First-principles data

formula  symmetry  theory  result  experiment
pyrochlore Os₂Cd₂O₇  -  DFT (r2SCAN)  band gap pressure coefficient -12.7 meV/GPa; computed slope of E_g versus the natural logarithm of volume 2.38 eV; computed derivative of the smallest direct gap with respect to ln V 1.72 eV; d ln M/d ln V 0.15; bulk modulus of elasticity 188 GPa  bulk modulus = 190.4 GPa (pyrochlore, single crystal, 4 K, high-pressure single-crystal X-ray diffraction)
Ta2Nb3B6  Cmmm  DFT (r2SCAN)  DOS(E_F) 0.26 per eV per atom  -
PdMgSc₂  P4/mmm, No. 123  DFT (r2SCAN)  number of electrons in occupied 3d states per Sc atom 1.9; E_F-referenced center of mass of the occupied Sc 3d partial DOS -1.66 eV; number of electrons in occupied 4d states per Pd atom 9.3; E_F-referenced center of mass of the occupied Pd 4d partial DOS -3.72 eV  -
VMg₁₄CaO₁₆  P4/mmm, No. 123  r²SCAN+U  bulk modulus K 162 GPa  -